Computed values

When monoclinic ScAl3O6 in Cm (under biaxial strain of +2.4% in the (100) plane) is calculated with rigid-ion Morse (force field), the mean atomic volume is 10.1 Å³ per atom.
When K2WO4 in C2/m (+0.8% biaxial strain in the (001) plane) is calculated with PET-OMAD-S (machine-learned potential), the mean atomic volume is 18.4 Å³ per atom. When unstrained K2WO4 (C2/m) is measured, the volume is 18.36 Å³/atom (diffraction).
We ran r2SCAN meta-GGA on orthorhombic Ru11Pt in Pmm2 (under uniaxial strain of +1.5% in the [100] direction) and found that its mean atomic volume is 13.7 Å³ per atom.
We ran PET-OMAD-S (machine-learned potential) on tetragonal CaCu2Si2 in I4/mmm and found that its mean atomic volume is 15.7 Å³ per atom. Experimentally, it has a volume of 16.32 Å³/atom (diffraction).
We ran DFT (PBEsol) on HfSiC2 in R3m (+1% biaxial strain in the (0001) plane) and found that its mean atomic volume is 13.2 Å³ per atom.
We ran DFT (PBEsol) on TaSbO5 in Pm and found that its mean atomic volume is 13.8 Å³ per atom.
We ran DFT (PBEsol) on tetragonal SnSiO4 in I-4 and found that its mean atomic volume is 17.9 Å³ per atom.
When hexagonal MoTe2 (under uniaxial strain of -1% in the [11-20] direction) is calculated with vdW-DF-cx, the mean atomic volume is 25.3 Å³ per atom. Experimentally, unstrained MoTe2 (P63/mmc) has a volume of 24.96 Å³/atom (diffraction).
When triclinic HgGa2S4 in P1 is calculated with SevenNet-l3i5 (machine-learned potential), the mean atomic volume is 23.4 Å³ per atom. Experiment gives HgGa2S4 (I-4) a volume of 22.21 Å³/atom (diffraction).
We ran EAM (force field) on tetragonal Fe3Ni2 in P4/mmm (remark: doubtful: it relaxed to a cell whose proportions differ from the given one's by over 8%) and found that its mean atomic volume is 10.6 Å³ per atom.
We ran MEAM (force field) on rhombohedral Co6Cu in R-3m (under biaxial strain of -2% in the (0001) plane) and found that its mean atomic volume is 10.9 Å³ per atom.
When KLaSn2O6 in P4/mmm (+1% biaxial strain in the (001) plane) is calculated with SevenNet-l3i5 (machine-learned potential), the mean atomic volume is 14.0 Å³ per atom.